Calculated properties

Co2Ag2AlP (P3m1)
functional: SevenNet-l3i5 (machine-learned potential)
lowest ω_opt(Γ) (< 0 if imaginary): 87.77 cm^-1

monoclinic ordered Hf₀.₂₅Zr₀.₅Ti₀.₂₅Si₂ (#8)
functional: GGA-PBE
mean atomic volume: 16.1 Å³/atom

pyrophanite (MnTiO3) (R-3), on the lattice of ZnTiO3
functional: mBJ
maximum local spin moment: 4.446 Bohr magnetons
lab value: unstrained MnTiO3 (R-3): ordered moment = 4.529 μB (for Mn, 5 K, neutron powder diffraction)

ScGa3B3 (R3m)
functional: GGA-PBEsol
DOS near E_F (about ±0.2 eV): 0.354 states/eV per atom

tetragonal Pt1 Ru1 Ti1 W1 (#99)
functional: r2SCAN meta-GGA
enthalpy of formation: -0.33 eV/atom

rhombohedral ordered In₁.₅Al₀.₅O₃ (#146), [11̄00]–[0001] shear strain: +1.8%
functional: GGA-PBE
remark: doubtful
hole conductivity effective mass (directional harmonic mean): 1.691 m_e

W2CoNi (P4/mmm), on the lattice of Fe2CoNi
functional: GGA-PBEsol
calculated bandgap: 0.00 eV

orthorhombic ordered W₀.₅Mo₀.₅O₃ (#38)
functional: HSE06 hybrid DFT
calculated bandgap: 1.21 eV

monoclinic C1 Ge1 Si1 Sn1 (#8), at 20 GPa
functional: r2SCAN meta-GGA
mean atomic volume: 14.7 Å³/atom

hexagonal Bi2 Br2 Sb1 Ta1 (#187), at the lattice parameters of SbTaBi₂Cl₂
functional: optB88-vdW
DOS near E_F (about ±0.2 eV): 0.495 states/eV per atom

zinc blende ZnS, -0.5% (111) biaxial strain
functional: GGA-PBEsol
calculated bandgap: 2.08 eV
lab value: unstrained ZnS (sphalerite, F-43m): band gap = 3.6 eV

hexagonal Al3 C5 Hf3 (#194), -1% (0001) biaxial strain
functional: GGA-PBEsol
perpendicular strain ε_⊥ along the (0001) normal: 0.513 %

tetragonal Cl3 K2 Na1 (#139), -2% (001) biaxial strain
functional: PBE+D3(BJ)
hole conductivity effective mass (directional harmonic mean): 1.775 m_e
energy relative to the unstrained structure: 4.607 meV atom⁻¹
⟨σ_∥⟩ (tension positive): -1.232 GPa

SnGeO4 (Cmmm)
functional: r2SCAN meta-GGA
mean atomic volume: 10.7 Å³/atom

CsCl-type indium monoselenide (#221)
functional: revTPSS
average v_F: 8.890 10⁵ m/s

BaPbF2Cl2 (R-3m)
functional: PET-MAD-S 1.6 (machine-learned potential)
B_0: 36 GPa

HfZrRe2Si2 (P-62m)
functional: r2SCAN meta-GGA
remark: doubtful: it includes the strain energy of another functional's geometry
energy relative to the ordered Amm2 structure: -0.886 meV atom⁻¹

tetragonal Co2 Ta1 Ti1 (#123)
functional: PET-OMat-S (machine-learned potential)
lowest ω_opt(Γ) (< 0 if imaginary): 110.8 cm^-1

Ni (Im-3m)
functional: GGA-PBE
net magnetization: 0.55 μ_B/atom
lab value: Ni (bcc, Im-3m): saturation moment per atom = 0.52 μB (film under 3.5 nm thick on GaAs(001))

hexagonal Ba2 Cs1 I2 P1 (#187)
functional: MACE-MPA-0 (machine-learned potential)
mean atomic volume: 44.7 Å³/atom

cubic C12 Th1 (#225)
functional: GGA-PBEsol
calculated bandgap: 0.00 eV

monoclinic Hf1 N2 Nb1 (#12), uniaxially strained by +1.2% along [100]
functional: GGA-PBE
mean atomic volume: 11.3 Å³/atom

trigonal Cd2 Hg1 S2 Se1 (#156)
functional: optB86b-vdW
enthalpy of formation: -0.49 eV/atom

rhombohedral Ag5 Al1 La2 (#166)
functional: PET-OMat-S (machine-learned potential)
mean atomic volume: 22.8 Å³/atom

In (I-43d)
functional: optB88-vdW
mean atomic volume: 28.6 Å³/atom
lab value: In (I4/mmm): volume = 26.14 Å³/atom (diffraction)

ZnGeN2 (P-6m2)
functional: r2SCAN+rVV10
DOS near E_F (about ±0.2 eV): 0.335 states/eV per atom
average v_F: 3.369 10⁵ m/s

hexagonal B4 N3 P1 (#187)
functional: PBE+D3(BJ)
elastic tensor component C33: 27.26 GPa
elastic tensor component C44: 3.22 GPa

tetragonal ordered Ta₀.₅Nb₀.₅Co₃ (#123)
functional: LAK
DOS near E_F (about ±0.2 eV): 0.593 states/eV per atom

cubic ordered NaIn₀.₅Al₀.₅ (#216)
functional: SevenNet-l3i5 (machine-learned potential)
mean atomic volume: 23.6 Å³/atom

orthorhombic Ba2 O9 Sr1 Ti3 (#38)
functional: GGA-PBEsol
effective mass of electrons: 0.64 m_e

monoclinic ordered Ga₀.₇₅Al₀.₂₅N (#8), Cm site ordering, fraction of unlike pairs = 29%
functional: r2SCAN+D3(BJ)
remark: doubtful: it includes the strain energy of another functional's geometry
enthalpy of formation: -0.89 eV/atom

orthorhombic Nb1 O4 Ti1 (#65)
functional: GGA-PBEsol
mean atomic volume: 11.0 Å³/atom